* Ta2TiSi2C5 in P3m1: hybrid DFT (HSE06) computed electronic band gap 0.00 eV
* tetragonal SnGe$_2$SiS$_8$ in P$\bar{4}$, at the lattice parameters of SnGe$_2$SiSe$_8$: sX-LDA computed electronic band gap 2.90 eV
* CdAg2TiS4 in I-4: hybrid DFT (HSE06) computed electronic band gap 2.11 eV
* rocksalt ZnO, -1.5% uniaxial strain parallel to [001]: rSCAN computed electronic band gap 1.52 eV; vs measured: unstrained ZnO (P63mc): band gap 3.37 eV (powder, 10 K, photoluminescence)
* orthorhombic MgCaO$_2$ in Pmmn: TASK computed electronic band gap 6.07 eV
* rhombohedral YZrCo$_3$Al in R3m: PBEsol+DMFT computed electronic band gap 0.00 eV
* Mg2SeTe in P3m1, -1% biaxial strain in the (0001) plane: DFT (r2SCAN) computed electronic band gap 2.37 eV
* CaF2-type PtAl$_2$: HSE12s computed electronic band gap 0.00 eV; vs measured: band gap 0 eV (a metal, no gap)